Calculations on ordered Mg₀.₅Zn₀.₅Se (Pmn2₁) with PBEsol (remark: doubtful: two programs disagree under PBEsol) yield a Poisson's ratio (Hill average) of 0.263.
As measured, Nb3Sb (Pm-3n) has a Debye temperature of 345 K (by calorimetry). With PBEsol, we obtain for A15 Nb₃Sb a Poisson's ratio (Hill average) of 0.292, a longitudinal speed of sound in a polycrystal of 5.780 km/s, a transverse speed of sound in a polycrystal of 3.131 km/s and an elastic Debye temperature of 397.4 K.
Calculations on RbBaP (F4̄3m) with PBEsol yield a Poisson's ratio (Hill average) of 0.321, a longitudinal speed of sound in a polycrystal of 3.190 km/s, a transverse speed of sound in a polycrystal of 1.639 km/s and an elastic Debye temperature of 163.1 K.
With PBEsol, we obtain for LaScIn₄ (P6/mmm) a Poisson's ratio (Hill average) of 0.275, a longitudinal speed of sound in a polycrystal of 3.880 km/s, a transverse speed of sound in a polycrystal of 2.160 km/s and an elastic Debye temperature of 245.9 K.
With PBEsol, we obtain for V₃P (Pm3̄n) a Poisson's ratio (Hill average) of 0.253, a longitudinal speed of sound in a polycrystal of 8.041 km/s, a transverse speed of sound in a polycrystal of 4.627 km/s and an elastic Debye temperature of 669.6 K.
Experiment gives CsBr (CsCl type, Pm-3m) a longitudinal speed of sound of 2.478 km/s (single crystal, 298 K, Hill average of single-crystal constants, ultrasonic pulse) and a transverse speed of sound of 1.408 km/s (single crystal, 298 K, Hill average of single-crystal constants, ultrasonic pulse). Experiment gives CsBr (Pm-3m) a Poisson's ratio of 0.266 (polycrystal, 293 K, Hill average computed from single-crystal elastic constants) and a Debye temperature of 148 K. Calculations on NaCl-type cesium bromide with PBEsol yield a Poisson's ratio (Hill average) of 0.302, a longitudinal speed of sound in a polycrystal of 2.315 km/s, a transverse speed of sound in a polycrystal of 1.232 km/s and an elastic Debye temperature of 113.8 K.
Calculations on Cu₃Co (Pmmm) with r2SCAN yield a Poisson's ratio (Hill average) of 0.336, a longitudinal speed of sound in a polycrystal of 5.014 km/s, a transverse speed of sound in a polycrystal of 2.490 km/s and an elastic Debye temperature of 369.2 K.
Calculations on AuCu₇ (Fm3̄m) with PBEsol yield a Poisson's ratio (Hill average) of 0.346, a longitudinal speed of sound in a polycrystal of 4.736 km/s, a transverse speed of sound in a polycrystal of 2.300 km/s and an elastic Debye temperature of 334.7 K.
Calculations on V3CuN (Pm-3m) with PBEsol yield a Poisson's ratio (Hill average) of 0.321, a longitudinal speed of sound in a polycrystal of 7.377 km/s, a transverse speed of sound in a polycrystal of 3.784 km/s and an elastic Debye temperature of 560.1 K.
Calculations on ZnNi2V2O8 (Cmce) with PBEsol yield a Poisson's ratio (Hill average) of 0.307, a longitudinal speed of sound in a polycrystal of 6.641 km/s, a transverse speed of sound in a polycrystal of 3.507 km/s and an elastic Debye temperature of 532.7 K.
With r2SCAN, we obtain for La₇In (Fm3̄m) a Poisson's ratio (Hill average) of 0.279, a longitudinal speed of sound in a polycrystal of 2.729 km/s, a transverse speed of sound in a polycrystal of 1.510 km/s and an elastic Debye temperature of 154.4 K.
With PBEsol, we obtain for CoCuAl2 (Imm2) a Poisson's ratio (Hill average) of 0.355, a longitudinal speed of sound in a polycrystal of 6.127 km/s, a transverse speed of sound in a polycrystal of 2.904 km/s and an elastic Debye temperature of 423.2 K.
Calculations on Hf₄O (Pm3̄m) with rev-vdW-DF2 yield a Poisson's ratio (Hill average) of 0.260, a longitudinal speed of sound in a polycrystal of 4.377 km/s, a transverse speed of sound in a polycrystal of 2.492 km/s and an elastic Debye temperature of 315.5 K.
With rev-vdW-DF2, we obtain for Sr₂Cu (Fm3̄m) a Poisson's ratio (Hill average) of 0.390.
With N12, we obtain for Tl₂SiCl₆ (Fm3̄m) a Poisson's ratio (Hill average) of 0.382, a longitudinal speed of sound in a polycrystal of 1.827 km/s, a transverse speed of sound in a polycrystal of 0.799 km/s and an elastic Debye temperature of 90.69 K.
Calculations on BaRhIrAl₂ (I4̄m2) with PBEsol yield a Poisson's ratio (Hill average) of 0.266, a longitudinal speed of sound in a polycrystal of 4.045 km/s, a transverse speed of sound in a polycrystal of 2.284 km/s and an elastic Debye temperature of 278.0 K.